Computed values

Hf2SiN4 [I-42d] by DFT-PBE => mean atomic volume 12.4 Å³ per atom
Ba2ZrSnO6 [Fm-3m] by DFT (LDA) => minimum optical phonon frequency ω_min at the Γ point (imaginary modes negative) 64.01 cm^-1, relative permittivity εr (electronic contribution, averaged over directions) 4.619, mean long-wavelength refractive index 2.149, double refraction (ne − no) 0.000
PbSi4C4Sn [P3m1] by DFT (LDA) => mean density of states in a window of roughly ±0.2 eV centred on EF 0.175 states/eV per atom
Sr3VMnO8 [R3m], +2% (0001) biaxial strain by DFT-PBEsol => mean atomic volume 14.1 Å³ per atom
thallium [P6_3/mmc] by DFT (LDA) => mean atomic volume 27.9 Å³ per atom [lab value: volume 28.04 Å³/atom (5 K, diffraction)]
TiNbRu4Al2 [P4/mmm] by DFT-r2SCAN => formation energy per atom -0.81 eV per atom
TaVO4 [Cmmm] by DFT-PBE => minimum optical phonon frequency ω_min at the Γ point (imaginary modes negative) 68.93 cm^-1
CdZn3SSe3 [R3m] by DFT (LDA) => effective mass of electrons 0.10 m0
Sr2HfPbO6 [Fm-3m], lattice parameters set to Sr2TiPbO6 values by DFT-r2SCAN => nearest-neighbor distance averaged over all atoms 2.182 angstrom, average Hf-site bond length (6 nearest neighbors) 1.998 angstrom
BaSrTa2O6 [P4/mmm], +1.6% uniaxial strain parallel to [100] by DFT-PBE (remark: doubtful: the k-mesh, or the interpolation on it, may be too coarse) => D(EF) 0.244 states/eV per atom
TaMn2 Laves phase, -1.6% (0001) biaxial strain by DFT-PBEsol (remark: without LO-TO splitting) => highest optical phonon frequency at Γ 342 cm^-1
rock-salt tantalum carbide, +1.5% (110) biaxial strain by PET-OMat-S (machine-learned potential) => mean atomic volume 11.4 Å³ per atom [lab value: unstrained TaC (Fm-3m): volume 11.04 Å³/atom (diffraction)]